First-principles data

In the lab, LaYS3 (P21/m) shows a band gap of 2.0 eV (at an unstated temperature). Calculations on LaYS3 in Pnma with HSE06 yield a computed min. direct gap of 3.43 eV.
Calculations on Cs1 Hg4 P3 in P4/mmm, #123 with r²SCAN yield a net magnetization of 0.00 Bohr magnetons per atom.